DFT results

Formula & Symmetry & Case & experimental value & Theory & Remark & Volume [Å³/atom] \\
\hline
niobium tantalum germanide (NbTaGe) & Fmmm, No. 69 & - & - & MACE-MPA-0 (machine-learned potential) & - & 17.4 \\
EuMnCoP2 & I-4m2 & - & - & DFT-r2SCAN & doubtful: it relaxed to a cell whose proportions differ from the given one's by over 8% & 16.7 \\
beryllium telluride (BeTe) & F$\bar{4}$3m, No. 216 & - & - & PET-OMAD-S (machine-learned potential) & - & 22.1 \\
MgMoRh$_{2}$ intermetallic & Cmmm, No. 65 & - & - & DFT-PBEsol & - & 14.5 \\
ordered Ta$_{0.625}$Nb$_{0.375}$ & P4/mmm, No. 123 & - & - & r2SCAN+D3(BJ)-ATM & - & 17.9 \\
magnesium tin selenide (MgSn$_{2}$Se$_{3}$) & P$\bar{3}$m1, No. 164 & - & - & DFT-r2SCAN & - & 25.2 \\
PdNiSn$_{4}$ intermetallic & P4/mmm, No. 123 & under 4 GPa & - & vdW-DF3-opt1 & - & 20.4 \\
ordered Ge$_{0.125}$Si$_{0.875}$ & P3m1, No. 156 & -1% biaxial strain parallel to (10$\bar{1}$0) & - & GFN1-xTB (tight binding) & - & 22.0 \\
Mo$_{2}$CrS$_{2}$Se$_{4}$ & P3m1, No. 156 & -2% biaxial strain parallel to (0001) & - & LDA+U & not the ground state; doubtful & 18.2 \\
potassium sodium cadmium sulfide (KNaCdS$_{2}$) & P2/c, No. 13 & - & - & DFT-r2SCAN & - & 32.8 \\
ScHfIr$_{2}$ intermetallic & I4/mmm, No. 139 & - & - & PET-OMat-S (machine-learned potential) & - & 17.2 \\
cesium tin hydride (Cs$_{2}$SnH$_{6}$) & P$\bar{3}$m1, No. 164 & - & - & r2SCAN+SOC & - & 18.3 \\
Au$_{3}$Cu intermetallic & I4/mmm, No. 139 & -1.2% biaxial strain parallel to (100) & unstrained Au3Cu (Pm-3m): volume = 15.58 Å³/atom (diffraction) & DFT-PBEsol & - & 15.7 \\
low cristobalite (SiO$_{2}$) & - & +1% biaxial strain parallel to (100) & unstrained SiO2 (P41212): volume = 14.40 Å³/atom (338 K, diffraction) & DFT-HSE06 & - & 15.5 \\
TiNbTa4C6 & C2/m & - & - & DFT-r2SCAN & - & 11.0 \\
ZrAl$_{2}$ intermetallic & P6/mmm, No. 191 & ε_[1$\bar{1}$00] = -4.5%, uniaxial & - & vdW-DF3-opt2 & - & 17.5 \\
beta-As$_{2}$Te$_{3}$ & R$\bar{3}$m, No. 166 & - & As2Te3 (C2/m): volume = 28.35 Å³/atom (300 K, diffraction) & r2SCAN+rVV10 & - & 28.3 \\
LaAgPt$_{2}$Zn$_{2}$ intermetallic & Cccm, No. 66 & - & - & SevenNet-0 (machine-learned potential) & - & 18.9 \\
titanium platinum tin silicide (Ti$_{2}$Pt$_{2}$SnSi) & P$\bar{4}$m2, No. 115 & - & - & DFT-r2SCAN & - & 18.3 \\
potassium lead tin antimonide (K$_{2}$PbSnSb$_{2}$) & P3m1, No. 156 & - & - & LAK & - & 39.5 \\
ceria (CeO$_{2}$) & Fm$\bar{3}$m, No. 225 & -4.5% biaxial strain parallel to (110) & unstrained CeO2 (Fm-3m): volume = 13.18 Å³/atom (298 K, diffraction) & revTPSS & - & 12.8 \\
ZrTiCSe & P-6m2 & - & - & LAK & - & 15.4 \\
epsilon-Au$_{3}$In & - & +1.5% biaxial strain parallel to (001) & unstrained Au3In (Pmmn): volume = 17.98 Å³/atom (diffraction) & DFT-r2SCAN & - & 18.5 \\
LaSF & P63/mmc & - & LaSF (P4/nmm): volume = 19.09 Å³/atom (diffraction) & DFT-r2SCAN & - & 19.6 \\